DFT-PBEsol gives La2Hf2O7 pyrochlore (remark: doubtful) a m_e* of 1.91 m_e. Experiment gives N1 Zr1 (Fm-3m) a volume of 11.99 Å³/atom (diffraction). RPBE gives N1 Zr1 (P6_3/mmc, hexagonal) a volume per atom of 12 Å³/atom. DFT-PBEsol gives Co1 Mo1 Ru2 (P-6m2, hexagonal) a density of states N(E) averaged over approximately E_F ± 0.2 eV of 1.105 states/eV per atom, a spin polarization P close to the Fermi level of 1.04 %, a maximum local spin moment of 1.185 Bohr magnetons, an orientationally averaged unscreened plasma frequency of 6.297 eV, a Drude ħω_p (ab-plane component) of 6.507 eV and a c-axis unscreened plasma energy of 5.854 eV. r2SCAN+rVV10 gives WMo3Se2Te6 (P3m1) (+1.2% biaxial strain in the (0001) plane) an E_strain of 3.672 meV per atom and an average of the two in-plane principal stresses (tension taken as positive) of 1.975 GPa. DFT-PBE predicts that TaFePtNi (P4mm) has an E_form of -0.2 eV per atom. Experiment gives ScN (Fm-3m) a bulk modulus of 221 GPa (powder, synchrotron XRD in a diamond anvil cell to 53.9 GPa). PET-OMAD-S (machine-learned potential) predicts that zinc-blende ScN has a K_0 of 142 GPa. GW (G0W0 from PBE) gives Br4 Cd1 Hg1 (P-4m2, tetragonal) ((001) biaxial strain, ε = +0.75%) a calculated E_g^dir of 3.132 eV. DFT-PBEsol gives In2Al5As7 (I-4m2) (+1.5% biaxial strain in the (110) plane) a strain perpendicular to the (110) plane of -1.575 %. In experiments on Si0.5Ge0.5 (alloy, amorphous), the optical gap is 1.43 eV (film, hydrogenated a-Si,Ge:H, about 50 at.% Ge, magnetron sputtered, Tauc plot). GW (G0W0 from PBEsol) predicts that zinc-blende SiGe (F-43m) (+1.2% biaxial strain in the (110) plane) has a calculated VBM–CBM gap of 0.9 eV. DFT-PBEsol gives Al4 La1 Ti1 (P6/mmm, hexagonal) a unit-cell edge length a of 4.450 Å, a c-axis length of 6.873 Å, a crystal density of 4.151 g/cm3, a mean NN distance of 2.746 Å, a shortest Al–X distance (X in the first shell) of 2.569 Å and a maximum distance from Al to its first-shell neighbors of 3.254 Å. AM05+U predicts that Ag3 Nb1 S4 (P-43m, cubic) has a m_e* of 1.41 m_e. SevenNet-l3i5 (machine-learned potential) gives Au4 Ce1 Si2 (Cmmm, orthorhombic) ((100) biaxial strain, ε = -3%) a volume per atom of 19 Å³/atom. WC gives Ga3Ge (Pm-3m) a calculated VBM–CBM gap of 0.0 eV. r2SCAN+rVV10 gives O3 Pb1 Zr1 (P4mm, tetragonal) ((001) biaxial strain, ε = +1%) a m_e* of 0.33 m_e. In experiments on SiC (P3m1), the volume is 10.34 Å³/atom (diffraction). AM05 predicts that 10H-SiC (P3m1) has a volume per atom of 10 Å³/atom. RPBE gives Cd4 S1 Se3 (Cm, monoclinic) (+2% axial strain in the [010] direction) a calculated E_g^dir of 0.788 eV.